DFT results

[revTPSS] tetragonal ordered AgBr0.75I0.25 [I-42m, No. 121], neutral vacant Br site (site 2 of 2), 32-atom simulation cell (remark: doubtful: the moment doesn't fit the electron count, so bands are partly filled on this k-mesh): calculated widest gap near the Fermi level = 1.846 eV, calculated gap between filled and empty levels = 0.000 eV [experimental value: undoped AgBr0.75I0.25 (alloy, Fm-3m): band gap 2.45 eV (4.2 K, analysis of the indirect optical absorption edge)]
[r²SCAN+D3(BJ)] trigonal BaGaGeH [P3m1, No. 156]: volume = 20.9 Å³ per atom
[r2SCAN meta-GGA] monoclinic yttrium aluminum niobium oxide (YAlNb2O8) [C2, No. 5]: volume = 10.8 Å³ per atom
[HSE06 hybrid DFT] orthorhombic Ni3Cu intermetallic [Imm2, No. 44], (100) surface, slab thickness = 6.1 Å: density of states within about 0.2 eV of the Fermi level = 0.193 states/eV per atom, spin polarisation near the Fermi level = 17.74 %, largest spin moment on one atom = 1.028 μB
[HSE06 hybrid DFT] Mg3Y3PdCuAl [P3], neutral Y interstitial, 27-atom cell: density of states within about 0.4 eV of the Fermi level = 0.500 states/eV per atom
[r2SCAN meta-GGA] trigonal MoSTe [P3m1, No. 156], neutral antisite Mo on the Te sublattice (site 1 of 3), 36-atom simulation cell: calculated gap between filled and empty levels = 0.000 eV
[PET-MAD-S 1.6 (machine-learned potential)] orthorhombic Sr2MgBi2 intermetallic [Cmc21, No. 36]: energy of formation = -0.98 eV per atom
[HSE06 hybrid DFT] tetragonal Mn2Fe3Pd3Ni2 intermetallic [P4mm, No. 99], (110) surface, slab thickness = 5.7 Å (remark: not the ground state): work function = 4.30 eV
[DFT (PBEsol)] L12 Ni3Al: density of states within about 0.2 eV of the Fermi level = 0.889 states/eV per atom, mean Fermi velocity = 2.392 10⁵ m/s, spin polarisation near the Fermi level = -38.06 %, largest spin moment on one atom = 0.252 μB [experimental value: ordered moment 0.075 μB (cubic Cu3Au type (L1_2), for Ni, magnetisation)]
[DFT (PBEsol)] Ru3Rh2CoAl6 [Immm]: density of states within about 0.4 eV of the Fermi level = 0.504 states/eV per atom, shear modulus (Hill average) = 127.1 GPa, Young's modulus (Hill average) = 318.2 GPa, Poisson's ratio (Hill average) = 0.252, longitudinal speed of sound in a polycrystal = 6.976 km/s, transverse speed of sound in a polycrystal = 4.019 km/s
[r2SCAN meta-GGA] Ca2MgIn6 [P-3m1]: energy of formation = -0.37 eV per atom
[r²SCAN-L] rhombohedral Sc4AgCu2Al intermetallic [R-3m, No. 166]: density of states within about 0.4 eV of the Fermi level = 0.804 states/eV per atom
[optB88-vdW] tetragonal Ca2Pt4ZnSn3 intermetallic [P-4m2, No. 115], neutral vacant Pt site (site 2 of 3), 30-atom simulation cell: density of states within about 0.4 eV of the Fermi level = 0.475 states/eV per atom
[DFT (PBEsol)] monoclinic lanthanum thorium platinum silicide (LaThPt4Si4) [C2/m, No. 12], neutral vacant Si site (site 2 of 2), 30-atom simulation cell: density of states within about 0.4 eV of the Fermi level = 0.549 states/eV per atom
[DFT (PBEsol)] Cs2PbCl6 [P-3m1]: static permittivity = 7.5
[r2SCAN meta-GGA] orthorhombic barium ruthenium germanide (BaRu2Ge2) [Fddd, No. 70], (010) surface, slab thickness = 10.5 Å: calculated band gap = 0.00 eV
[DFT (PBEsol)] monoclinic Cu4Cd2Si2TeSe7 [Cm, No. 8]: volume = 22.9 Å³ per atom
[r2SCAN meta-GGA] tetragonal lead cadmium tin telluride (Pb2CdSnTe4) [P4/mmm, No. 123] (remark: doubtful): density of states within about 0.4 eV of the Fermi level = 0.131 states/eV per atom
[r²SCAN+D4] tetragonal AgAl6 intermetallic [I4/mmm, No. 139], (001) surface, slab thickness = 13.7 Å: density of states within about 0.2 eV of the Fermi level = 0.382 states/eV per atom
[HSE06 hybrid DFT] Zr2VC [P63/mmc]: net moment = 0.36 μB per atom
[DFT (PBEsol)] tetragonal lithium mercury bromide (Li2HgBr4) [P-42m, No. 111], Ga incorporated on the Hg sublattice, site fraction 1/4: substitution energy = 0.02 eV
[r2SCAN meta-GGA] orthorhombic Cu4Mg2SiGeSe4S4 [Amm2, No. 38]: hole mass (harmonic mean over directions) = 0.508 m_e, energy of mixing from Cu4Mg2SiGeS8 and Cu4Mg2SiGeSe8 in the Amm2 structure = 6.953 meV/atom
[DFT (PBEsol)] tetragonal Zr2CoNi9 intermetallic [P4/mmm, No. 123], neutral vacant Zr site, 48-atom simulation cell: density of states within about 0.4 eV of the Fermi level = 0.938 states/eV per atom, spin polarisation near the Fermi level = -48.83 %, largest spin moment on one atom = 2.002 μB
[WC] tetragonal MoFe2Pt3 intermetallic [P4/mmm, No. 123], (110) surface, slab thickness = 7.6 Å: density of states within about 0.2 eV of the Fermi level = 0.987 states/eV per atom, spin polarisation near the Fermi level = -35.29 %, largest spin moment on one atom = 3.241 μB